According to PET-OMat-S (machine-learned potential), Hf3W3Mo2N8 (space group Pm) has a G_VRH of 191.3 GPa, a Young's modulus (Voigt–Reuss–Hill average) of 478.1 GPa, a frequency of the highest optical mode at Γ in the computed cell of 614.4 cm-1, an energy of mixing ΔE_mix (reference states: W3MoN4 and Hf3MoN4, both in space group Pmn21) of -84.79 meV per atom, a Poisson's ratio ν_H in the Hill approximation of 0.250 and a polycrystalline P-wave velocity of 6.552 km/s.
When Ge (Fd-3m) is measured, the volume is 22.64 Å³/atom (298 K, diffraction). According to DFT (PBE), 4H-Ge (space group P63/mmc) has an atomic volume of 23.9 A^3/atom.
According to DFT (r2SCAN), PdCo2S4 (space group Fd-3m) has a calculated band gap of 0.00 eV.
According to DFT (PBE), AgHgLi6 (space group P4/mmm) has a mass per unit volume of 4.243 g/cm³, a mean nearest-neighbour (NN) spacing of 2.807 Å, an average distance between Hg and its 8 nearest neighbours of 2.823 Å and an average distance between Ag and its 8 nearest neighbours of 2.802 Å.
According to vdW-DF, Mg2CdZnO4 (11-20) (space group R3m) (7.8 Å thick film) has a surface energy per unit area of 1.69 J/m^2.
At the HSE06@PBE level, the (100) surface of SnGeO4 (space group I-4m2) (3.9 Å film) shows a calculated direct gap E_g,dir of 4.165 eV.
Measurements on MnAlGe (P4/nmm) find a saturation moment per atom of 0.567 μB (Cu2Sb type, spontaneous moment). According to DFT (PBE), Cu2Sb-type MnAlGe (space group P4/nmm) has a magnetic moment of 0.67 μB/atom.
Experiment gives bulk PbBr2 (Pnma) an optical gap of 3.97 eV (8 K, polarized reflectance). According to PBE0@PBE, a sheet of PbBr2 (space group P-3m1) (2 layers) has a calculated direct gap E_g,dir of 4.354 eV.
At the MACE-MPA-0 (machine-learned potential) level, WMo2Si6 (0 0 1) (space group Immm) (4.8 Å thick film) shows a surface energy per unit area of 2.43 J/m^2.
At the PBEsol+D3 level, ordered In0.5Al0.5N (11-20) (space group P3m1) (6.6 Å thick film) shows an EA of 4.22 eV.
At the DFT (r2SCAN) level, AgCu2Sn (0 0 1) (space group Cmcm) (4.4 Å thick film) shows a density of states N(E) averaged over approximately E_F ± 0.2 eV of 0.493 states/eV per atom.
At the DFT (PBE) level, a neutral Ge vacancy (site 2 of 3) in Si3Ge3N8 (space group Pm) (28-atom cell) shows a calculated max. energy gap near E_F of 2.393 eV and a calculated ε(lowest unoccupied) − ε(highest occupied) of 0.000 eV.
At the DFT (PBE) level, a neutral nitrogen vacancy defect in TiHf3C3N (space group R3m) (32-atom supercell) shows a density of states N(E) averaged over approximately E_F ± 0.4 eV of 0.186 states/eV per atom.
At the DFT (PBEsol) level, a cobalt-on-iron substitution (next to 1 Fe and 7 Mn) in Mn3Fe4 (space group R-3m) (doped with 25% cobalt) shows an a of 3.933 Å, a cell parameter along the c axis of 16.82 Å, an average bond length at the dopant site (8 nearest neighbors) of 2.412 Å and a volumetric strain based on volume per atom of 0.513 %.
Experiment gives SiH (P-3m1) a = 3.83, c = 5.4 Å (diffraction). According to r2SCAN+D3(BJ), SiH (space group P-3m1) has an a of 3.861 Å, a mass per unit volume of 1.514 g/cm³, a mean nearest-neighbour (NN) spacing of 1.488 Å and a mean interlayer distance of 4.942 Å.
At the DFT (PBEsol) level, InGaNAs (11-20) (space group P3m1) (3.7 Å thick film) (remark: doubtful: it includes the strain energy of another functional's geometry) shows a surface energy per unit area of 0.04 J/m^2.